* rhombohedral DySbTe2Se (space group R3m, rhombohedral): HSE06 hybrid DFT (remark: 4f levels left out) calculated bandgap energy 1.37 eV
* triclinic CuSn12Si16As3 (space group P1, triclinic): HSE06 hybrid DFT calculated bandgap energy 0.21 eV
* trigonal Hf8Ti8Pd48C (space group P3m1, trigonal), without spin polarization: r2SCAN meta-GGA calculated bandgap energy 0.00 eV
* orthorhombic ThSn2 (space group Cmcm, orthorhombic): r2SCAN meta-GGA calculated bandgap energy 0.00 eV
* orthorhombic Rb2VO3 (space group Cmcm, orthorhombic): HSE06 hybrid DFT calculated bandgap energy 3.49 eV
* PbSnS2 (space group Pmc21): QSGW calculated bandgap energy 1.53 eV; vs expt.: PbSnS2 (Pnma): optical gap 1.05 eV
* orthorhombic Ti4GeN2 (space group Cmcm, orthorhombic): HSE06 hybrid DFT calculated bandgap energy 0.00 eV
* tetragonal Cu2BeSnTe4 (space group I-4, tetragonal): r2SCAN meta-GGA calculated bandgap energy 0.25 eV
* Pb8In15GaO40 (space group Cm): HSE06 hybrid DFT calculated bandgap energy 1.60 eV
* monoclinic LaGeSe3 (space group P21/c, monoclinic): HSE06 hybrid DFT calculated bandgap energy 2.26 eV
* orthorhombic Ba7SnNb16O48 (space group Fmm2, orthorhombic), start: r²SCAN: GW (G0W0 from r2SCAN) calculated bandgap energy 3.27 eV
* orthorhombic CdIn4Sb4S (space group Imm2, orthorhombic): r2SCAN+rVV10 calculated bandgap energy 0.11 eV
* triclinic Hg7Cd8MoSe8S8 (space group P1, triclinic): HSE06 hybrid DFT calculated bandgap energy 0.00 eV
* Ca2ZnO3 (space group Cmc21): HSE06 hybrid DFT calculated bandgap energy 4.09 eV
* triclinic Sr2NiTeO6 (space group P-1, triclinic): HSE06 hybrid DFT calculated bandgap energy 3.98 eV; vs expt.: Sr2NiTeO6 (C2/m): optical gap 3.71 eV (from a Tauc plot for direct transitions, at 298 K, by diffuse reflectance, on a powder)
* HoPdGa4 (space group Cmcm): r2SCAN meta-GGA (remark: 4f levels left out) calculated bandgap energy 0.00 eV
* monoclinic Lu2GeO5 (space group C2/c, monoclinic): HSE06 hybrid DFT calculated bandgap energy 5.55 eV
* Pd4InAs (space group Pnma): r2SCAN meta-GGA calculated bandgap energy 0.00 eV
* trigonal Bi2In2Se5 (space group P3m1, trigonal): HSE06 hybrid DFT calculated bandgap energy 0.80 eV
* triclinic Zn4Sn3MoP16O48 (space group P1, triclinic): PBE0 calculated bandgap energy 4.36 eV
* TiNbSbO6 (space group Pna21): HSE06 hybrid DFT calculated bandgap energy 3.17 eV
* IrGa15Si8Te8 (space group C2): HSE06 hybrid DFT calculated bandgap energy 0.00 eV
* monoclinic Zr6N5 (space group C2/m, monoclinic): r2SCAN meta-GGA calculated bandgap energy 0.00 eV
* Sr3CaTi4O12 (space group Pm): HSE06 hybrid DFT calculated bandgap energy 3.63 eV
* Sc7Hg2Te2 (space group Imm2): r2SCAN+rVV10 calculated bandgap energy 0.00 eV
* cubic Ca3SnN (space group Pm-3m, cubic): r2SCAN meta-GGA calculated bandgap energy 0.00 eV
* orthorhombic Pr5PdSb2 (space group Pnma, orthorhombic): r2SCAN+rVV10 (remark: 4f levels left out) calculated bandgap energy 0.00 eV
* trigonal Sb2Se (space group P-3m1, trigonal): r2SCAN+rVV10 (remark: without spin-orbit coupling) calculated bandgap energy 0.00 eV
* realgar (As4S4) (space group P21/c, monoclinic): an optimally tuned hybrid with spin-orbit coupling calculated bandgap energy 2.86 eV; vs expt.: band gap 2.5 eV (realgar)
* orthorhombic Bi2GeO5 (space group Cmc21, orthorhombic): HSE06 with spin-orbit coupling calculated bandgap energy 3.48 eV; vs expt.: Bi2GeO5 (orthorhombic, Cmc21): optical gap 3.35 eV (powder, nanostructure, from absorption edge near 370 nm, nanosheet microflowers, UV-vis diffuse reflectance)
* hexagonal ScOsP (space group P-62m, hexagonal): r2SCAN meta-GGA calculated bandgap energy 0.00 eV
* MgIrO4 (space group P21/c): DFT (PBEsol) calculated bandgap energy 0.00 eV